Simulation summary

When Nb2MoSiGe5 (C2, No. 5) is calculated with HSE06, the D(E) averaged from about 0.2 eV below to about 0.2 eV above EF is 0.239 states/eV per atom.

When BaSr2Hg4 (Immm, No. 71) (-3% biaxial strain parallel to (001)) is calculated with PBEsol, the D(E) averaged from about 0.2 eV below to about 0.2 eV above EF is 0.715 states/eV per atom, the strain energy is 7.332 meV/atom and the average in-plane normal stress (+ tensile, − compressive) is -1.276 GPa.

We ran rVV10 on Ta2Pt (I4/mcm, No. 140) and found that its D(E) averaged from about 0.2 eV below to about 0.2 eV above EF is 0.765 states/eV per atom.

We ran rVV10 on NbReS3Se (P3m1) and found that its D(E) averaged from about 0.2 eV below to about 0.2 eV above EF is 0.781 states/eV per atom, its spin polarisation near the Fermi level is 35.79 %, its isotropic shear modulus μ (Hill approximation) is 11.91 GPa, its Hill-averaged Young's modulus is 32.95 GPa, its elastic stiffness constant C11 is 82.68 GPa and its elastic stiffness constant C12 is 65.08 GPa.

We ran LDA on CoNi (P4/nmm) and found that its D(E) averaged from about 0.2 eV below to about 0.2 eV above EF is 1.109 states/eV per atom, its mean Fermi velocity ⟨vF⟩ is 2.946 10⁵ m/s, its spin polarisation near the Fermi level is -67.99 %, its maximum local spin moment is 1.601 μ_B, its MCA energy (positive for easy-axis anisotropy) is -0.009 meV/atom and its E_MCA/V (easy axis positive) is -0.140 MJ/m³. Experiment gives Co0.5Ni0.5 (alloy, Fm-3m) a magnetic anisotropy constant of -0.0108 MJ/m³ (293 K, K1; composition in %). Experiment gives CoNi (alloy, Fm-3m) an ordered moment of 1.8 μB (for Co, neutron diffuse scattering).

When AuIn2 (Fm-3m, No. 225) is calculated with PBEsol, the D(E) averaged from about 0.2 eV below to about 0.2 eV above EF is 0.350 states/eV per atom, the mean Fermi velocity ⟨vF⟩ is 11.32 10⁵ m/s, the isotropic shear modulus μ (Hill approximation) is 22.07 GPa, the Hill-averaged Young's modulus is 59.93 GPa, the elastic stiffness constant C11 is 94.84 GPa and the elastic stiffness constant C12 is 57.74 GPa.

We ran r2SCAN on Rh3Au (Cmmm) (on the lattice of Pt3Au) and found that its D(E) averaged from about 0.2 eV below to about 0.2 eV above EF is 1.807 states/eV per atom and its mean Fermi velocity ⟨vF⟩ is 2.946 10⁵ m/s.

We ran r2SCAN on Cu3Ni3Sn2 (Pm, No. 6) (-2.4% biaxial strain parallel to (010)) and found that its D(E) averaged from about 0.2 eV below to about 0.2 eV above EF is 0.430 states/eV per atom, its strain energy is 13.69 meV/atom and its average in-plane normal stress (+ tensile, − compressive) is -7.104 GPa.

We ran v2-sregTM on FeCoPd2 (P3m1, No. 156) and found that its D(E) averaged from about 0.2 eV below to about 0.2 eV above EF is 1.020 states/eV per atom, its mean Fermi velocity ⟨vF⟩ is 2.882 10⁵ m/s, its spin polarisation near the Fermi level is -66.78 % and its maximum local spin moment is 2.854 μ_B.

When YFe2NiGa4 (R-3m) is calculated with r2SCAN+rVV10, the D(E) averaged from about 0.2 eV below to about 0.2 eV above EF is 0.454 states/eV per atom, the spin polarisation near the Fermi level is -12.03 % and the maximum local spin moment is 2.579 μ_B.

When Zr4N5 (C2/m, No. 12) is calculated with PBEsol, the D(E) averaged from about 0.2 eV below to about 0.2 eV above EF is 0.198 states/eV per atom.

We ran rMS-RPBEl on Ir2CuAl4 (R-3m, No. 166) ((0001) biaxial strain, ε∥ = +1.5%, ε⊥ = 0) and found that its D(E) averaged from about 0.2 eV below to about 0.2 eV above EF is 0.254 states/eV per atom.

We ran v2-sregTM on Ti5Si (R32) (at 7.5 GPa) and found that its D(E) averaged from about 0.2 eV below to about 0.2 eV above EF is 0.860 states/eV per atom.

We ran rSCAN on InAl2 (P-3m1) and found that its D(E) averaged from about 0.2 eV below to about 0.2 eV above EF is 0.407 states/eV per atom and its mean Fermi velocity ⟨vF⟩ is 13.55 10⁵ m/s.

When Pt6Ag2Zn (Fmmm, No. 69) (+1.2% biaxial strain parallel to (001)) is calculated with HISS, the D(E) averaged from about 0.2 eV below to about 0.2 eV above EF is 0.452 states/eV per atom, the strain energy is 3.600 meV/atom and the average in-plane normal stress (+ tensile, − compressive) is 3.038 GPa.

When V4C3O (R-3m, No. 166) is calculated with r2SCAN, the D(E) averaged from about 0.2 eV below to about 0.2 eV above EF is 0.506 states/eV per atom.

We ran SOGGA on Ag6Au2In (Immm, No. 71) (same cell size and shape as Cu2Ag6In) and found that its D(E) averaged from about 0.2 eV below to about 0.2 eV above EF is 0.282 states/eV per atom.

When TiMoSe2Te2 (P3m1) is calculated with rev-vdW-DF2 (remark: doubtful: the average over energy may be far from the value at the Fermi level itself, and can even change the other way), the D(E) averaged from about 0.2 eV below to about 0.2 eV above EF is 0.389 states/eV per atom.

When Ni5Ag4 (I4/mmm, No. 139) (same cell size and shape as Pd5Ag4) is calculated with OFR2, the D(E) averaged from about 0.2 eV below to about 0.2 eV above EF is 1.095 states/eV per atom, the spin polarisation near the Fermi level is -64.98 % and the maximum local spin moment is 0.646 μ_B.

When Ti4AuAsC2 (P-6m2) (on the lattice of Ti4AuAsN2) is calculated with MS1, the D(E) averaged from about 0.2 eV below to about 0.2 eV above EF is 0.661 states/eV per atom.

When MgNi4Sb2 (R-3m, No. 166) is calculated with PBEsol, the D(E) averaged from about 0.2 eV below to about 0.2 eV above EF is 0.645 states/eV per atom.

We ran rVV10 on NiSe2 (P63mc, No. 186) and found that its D(E) averaged from about 0.2 eV below to about 0.2 eV above EF is 0.495 states/eV per atom, its isotropic shear modulus μ (Hill approximation) is 16.57 GPa, its Hill-averaged Young's modulus is 45.20 GPa, its elastic stiffness constant C11 is 131.8 GPa, its elastic stiffness constant C12 is 53.91 GPa and its elastic stiffness constant C13 is 29.78 GPa.

We ran LDA on ZrSeTe (P3m1, No. 156) and found that its D(E) averaged from about 0.2 eV below to about 0.2 eV above EF is 0.235 states/eV per atom and its mean Fermi velocity ⟨vF⟩ is 3.613 10⁵ m/s.

When Mo4W5 (P-3m1, No. 164) (same cell size and shape as Ta4W5) is calculated with MS-B86bl, the D(E) averaged from about 0.2 eV below to about 0.2 eV above EF is 0.533 states/eV per atom.